Calculated properties

Within DD-r²SCANH with spin-orbit coupling, Sr2ZnMoO6 (strontium zinc molybdenum oxide) (I4/m, #87) is found to have a calculated band-gap energy of 4.25 eV. In experiments on Sr2ZnMoO6 (I4/m), the band gap is 2.7 eV (powder, diffuse reflectance).

Bi2Sn2Te5 (P-3m1) was studied in r²SCAN+rVV10 (remark: without spin-orbit coupling), where its calculated band-gap energy equals 0.58 eV.